Calculated properties

A 2D sheet of monoclinic indium(II) selenide (C2/m) (2 layers) was studied in PBE+D3(BJ), where its cleavage energy equals 0.5 J m⁻². Within HSE06@PBE, a 2D sheet of Ge₂SeSn₂Te₃ (Pm) (1 layer) (remark: doubtful: the step to a band edge, which was taken from another method's bands, may not hold here) is found to have a computed minimum direct band gap of 0.627 eV. Within PBE, the (100) surface of B31 nickel monosilicide (5.2 Å film) is found to have a WF of 4.9 eV. In experiments on NiSi (Pnma), the work function is 4.84 eV. The (111) surface of Co₃Mn (Pm3̄m) (5.9 Å film) was studied in RPBE (remark: doubtful), where its computed electronic band gap equals 0.0 eV. L12 Pd₃Sc (Pm3̄m) was studied in PBEsol, where its average volume per atom equals 15 Å^3/atom. In experiments on Pd3Sc (Pm-3m), the volume is 15.50 Å³/atom (diffraction). The (110) surface of Fe₂Ni (I4/mmm) (5.3 Å film) was studied in PBE, where its average nearest-neighbor distance ⟨dNN⟩ equals 2.466 Å, its film thickness (nucleus to nucleus) equals 3.478 Å and its smallest interatomic separation equals 2.456 Å. The (112̄0) surface of Al₂AsSb (R3m) (12.6 Å film) was studied in PBEsol, where its computed electronic band gap equals 0.6 eV. Within PBE, N₅Nb₃PTa₃ (C2) is found to have an average volume per atom of 12 Å^3/atom. Within PBE+D3(BJ), Sb2SeTe2 (R3m) is found to have an average volume per atom of 30 Å^3/atom. When Sb2SeTe2 (R-3m) is measured, the volume is 30.32 Å³/atom (302 K, diffraction). Within LDA, Zn on the Co site (ZnCo) (4-fold site) in Co₅O₈ (F4̄3m) (1 in 10) (remark: doubtful: it includes the strain energy of another functional's geometry) is found to have a substitution energy of -1.6 eV. Within PBEsol, a neutral Ni-site vacancy (VNi) (next to 2 Ag and 10 Ni) in AgNi₇ (Fm3̄m) (32-atom cell, Ni-rich) is found to have an E_form of 1.4 eV. A neutral Cu-site vacancy (VCu) in CuRh₂S₄ (I4₁/amd) (28-atom cell) was studied in PBEsol, where its average outward displacement of the defect's nearest neighbors equals -0.025 Å and its maximum host-atom displacement equals 0.041 Å.